In experiments on NiSn (P63/mmc), the volume is 18.18 Å³/atom (diffraction). At the BEEF-vdW level, NiSn (P6$_3$/mmc) shows a volume of 18 Å³ per atom.
According to WC, RbC (Immm) has a formation energy of 0.3 eV per atom.